- trigonal S5TeZn6 (space group No. 157): PBE0 computed band gap 3.59 eV
- tetragonal intermetallic Ti5Al11 (space group No. 99), +2.4% strain applied along the [110] axis: BEEF-vdW volume 16.1 Å³ per atom
- rhombohedral intermetallic Pd2PtNi3 (space group No. 166), cell parameters taken from Co2PtNi3: PBEsol mean distance to the nearest neighbour 2.461 Å, mean distance from the Pd site to its 12 nearest neighbours 2.536 Å
- orthorhombic C4H6N2Te2Ge (space group No. 59), at a pressure of 4 GPa: r2SCAN+D3(BJ) lattice constant a 7.087 Å, lattice constant b 9.787 Å, lattice constant c 5.513 Å, density 3.561 g/cm³, mean distance to the nearest neighbour 1.277 Å, shortest distance from Ge to its first shell of neighbours 1.875 Å
- orthorhombic vanadium tungsten boride VWB4 (space group No. 47), -2% strain applied along the [100] axis: HISS+SOC density of states within about 0.2 eV of the Fermi level 0.282 states/eV per atom, energy relative to the unstrained cell 6.740 meV/atom, uniaxial stress, positive in tension -13.46 GPa
- monoclinic Cd4STe4Zn (space group No. 8): PET-OMAD-S (machine-learned potential) volume 30.7 Å³ per atom
- tetragonal CFN (space group No. 129): AFQMC cohesive energy 4.470 eV/atom
- L10 CoPt (space group P4/mmm), +4.5% biaxial strain in the (001) plane, other dimensions held: PBEsol+SOC net moment 1.17 μB per atom [observed: unstrained CoPt (P4/mmm): net moment = 1.2 μB/atom]
- TiRhPtCu (space group Pmmm), at 6 GPa: SG4 volume 13.3 Å³ per atom
- tetragonal AgGa2PSe2 (space group No. 119): MACE-MPA-0 (machine-learned potential) volume 24.1 Å³ per atom
- tetragonal AuCs5O2Se (space group No. 123): PBEsol (remark: doubtful) mean electronic relative permittivity 3.719, long-wavelength refractive index (mean over directions) 1.929
- tetragonal lead selenide PbSe (space group No. 139): r2SCAN+rVV10 density 8.179 g/cm³, mean distance to the nearest neighbour 3.071 Å, lattice constant a 4.343 Å, lattice constant c 6.161 Å, mean distance from the Se site to its 3 nearest neighbours 3.071 Å [observed: PbSe (NaCl type, Fm-3m): density = 8.274 g/cm³ (300 K)]